According to r2SCAN+U+rVV10, Cs$_{2}$MnTiBr$_{6}$ (P4/mmm) has a maximum on-site magnetic moment of 4.53 Bohr magnetons, a μ_0M_s of 0.00 T and an energy change from FM to the most stable non-FM ordering of -18 meV per magnetic atom.

At the r2SCAN+rVV10 level, Rb$_{2}$MnI$_{6}$ (I4/m) shows a maximum on-site magnetic moment of 3.64 Bohr magnetons, a μ_0M_s of 0.10 T, an absolute DOS spin polarization at E$_{F}$ of 34 % and an energy change from FM to the most stable non-FM ordering of 1 meV per magnetic atom.

According to r2SCAN+rVV10, Mn$_{2}$TaAs$_{2}$F$_{3}$ (Cm) has a maximum on-site magnetic moment of 3.77 Bohr magnetons, a μ_0M_s of 0.00 T and an energy change from FM to the most stable non-FM ordering of -383.2 meV per magnetic atom.

Experiment gives GdRh3B (Pm-3m) a saturation moment per atom of 1.374 μB (cubic perovskite, ceramic, 2 K, isothermal magnetisation). At the r²SCAN level, perovskite-type GdRh$_{3}$B shows a maximum on-site magnetic moment of 7.06 Bohr magnetons, a μ_0M_s of 1.00 T, an absolute DOS spin polarization at E$_{F}$ of 15 % and an energy change from FM to the most stable non-FM ordering of 15 meV per magnetic atom.

According to r²SCAN, LaPt$_{3}$B$_{2}$ (P6/mmm) (remark: the magnetic order is undecided) has a maximum on-site magnetic moment of 0.12 Bohr magnetons, a μ_0M_s of 0.00 T, an absolute DOS spin polarization at E$_{F}$ of 0.0 % and an energy change from FM to the most stable non-FM ordering of -3 meV per magnetic atom.

According to GGA-PBE, KCuMnS$_{3}$ (Cmcm) has a maximum on-site magnetic moment of 2.97 Bohr magnetons, a μ_0M_s of 0.00 T, an absolute DOS spin polarization at E$_{F}$ of 0.0 % and an energy change from FM to the most stable non-FM ordering of -7 meV per magnetic atom.

At the r2SCAN+U level, CoMnFe$_{2}$O$_{6}$ (Ibca) shows a maximum on-site magnetic moment of 3.93 Bohr magnetons, a μ_0M_s of 0.00 T and an energy change from FM to the most stable non-FM ordering of -52 meV per magnetic atom.

According to r²SCAN, Mg$_{3}$Fe$_{9}$Cr$_{4}$O$_{24}$ (P1) has a maximum on-site magnetic moment of 3.74 Bohr magnetons, a μ_0M_s of 0.00 T, an absolute DOS spin polarization at E$_{F}$ of 0.0 % and an energy change from FM to the most stable non-FM ordering of -176 meV per magnetic atom.

At the r2SCAN+U level, Rb2CoI4 (Fd-3m) (remark: the magnetic order is undecided) shows a maximum on-site magnetic moment of 2.63 Bohr magnetons, a μ_0M_s of 0.00 T and an energy change from FM to the most stable non-FM ordering of 0.0 meV per magnetic atom.

According to r2SCAN+rVV10, FeOBr (Pmmn) has a maximum on-site magnetic moment of 3.70 Bohr magnetons, a μ_0M_s of 0.00 T and an energy change from FM to the most stable non-FM ordering of -177 meV per magnetic atom.

At the r²SCAN level, Ba2CuNbO6 (R-3m) shows a maximum on-site magnetic moment of 1.03 Bohr magnetons, a μ_0M_s of 0.17 T and an energy change from FM to the most stable non-FM ordering of 7 meV per magnetic atom.

According to GGA-PBE, Sr$_{2}$EuI$_{4}$Cl$_{2}$ (C2/c) has a maximum on-site magnetic moment of 6.85 Bohr magnetons, a μ_0M_s of 0.18 T and an energy change from FM to the most stable non-FM ordering of 0.0 meV per magnetic atom.

At the GGA-PBE level, CsK$_{4}$FeO$_{4}$ (I$\bar{4}$) shows a maximum on-site magnetic moment of 3.36 Bohr magnetons, a μ_0M_s of 0.00 T, an absolute DOS spin polarization at E$_{F}$ of 0.0 % and an energy change from FM to the most stable non-FM ordering of -17 meV per magnetic atom.

According to r²SCAN, CsBaFe4As4 (P4/mmm) has a maximum on-site magnetic moment of 2.94 Bohr magnetons, a μ_0M_s of 0.00 T, an absolute DOS spin polarization at E$_{F}$ of 0.0 % and an energy change from FM to the most stable non-FM ordering of -282 meV per magnetic atom.

At the r²SCAN level, MnGa2 (P4/mmm) shows a maximum on-site magnetic moment of 3.45 Bohr magnetons, a μ_0M_s of 0.00 T, an absolute DOS spin polarization at E$_{F}$ of 0.0 % and an energy change from FM to the most stable non-FM ordering of -5.3 meV per magnetic atom.

At the r2SCAN+rVV10 level, Cd$_{2}$Mn$_{3}$O$_{8}$ (C2/m) shows a maximum on-site magnetic moment of 2.53 Bohr magnetons, a μ_0M_s of 0.00 T and an energy change from FM to the most stable non-FM ordering of -2 meV per magnetic atom.

At the r²SCAN level, Y$_{3}$Co$_{8}$ (Im$\bar{3}$m) shows a maximum on-site magnetic moment of 1.98 Bohr magnetons, a μ_0M_s of 0.82 T, an absolute DOS spin polarization at E$_{F}$ of 28 % and an energy change from FM to the most stable non-FM ordering of 61 meV per magnetic atom.

According to r2SCAN+rVV10, CdI2-type TiCl2 (P-3m1) has a maximum on-site magnetic moment of 1.40 Bohr magnetons and a μ_0M_s of 0.00 T.

At the r²SCAN level, Ba$_{2}$CrCd$_{2}$Sb$_{2}$O$_{2}$ (I4/mmm) shows a maximum on-site magnetic moment of 3.16 Bohr magnetons, a μ_0M_s of 0.00 T and an energy change from FM to the most stable non-FM ordering of -53.9 meV per magnetic atom.

At the r2SCAN+rVV10 level, BeMnPN$_{3}$ (Cc) shows a maximum on-site magnetic moment of 3.87 Bohr magnetons, a μ_0M_s of 0.00 T and an energy change from FM to the most stable non-FM ordering of -173.2 meV per magnetic atom.

At the r²SCAN level, BaFe$_{2}$TeSe$_{2}$ (Pm) shows a maximum on-site magnetic moment of 3.21 Bohr magnetons and an energy change from FM to the most stable non-FM ordering of -158 meV per magnetic atom.

At the r²SCAN level, Cu$_{2}$Mn$_{3}$O$_{8}$ (C2/m) shows a maximum on-site magnetic moment of 3.14 Bohr magnetons, a μ_0M_s of 0.57 T, an absolute DOS spin polarization at E$_{F}$ of 100 % and an energy change from FM to the most stable non-FM ordering of -46.2 meV per magnetic atom.

At the r²SCAN level, Li$_{2}$CrO$_{2}$ (Immm) shows a maximum on-site magnetic moment of 2.82 Bohr magnetons, a μ_0M_s of 0.00 T and an energy change from FM to the most stable non-FM ordering of -211 meV per magnetic atom.

According to r²SCAN, NaFeGaF$_{6}$ (P4$_{2}$nm) (remark: the magnetic order is undecided) has a maximum on-site magnetic moment of 3.46 Bohr magnetons, a μ_0M_s of 0.43 T and an energy change from FM to the most stable non-FM ordering of 0.0 meV per magnetic atom.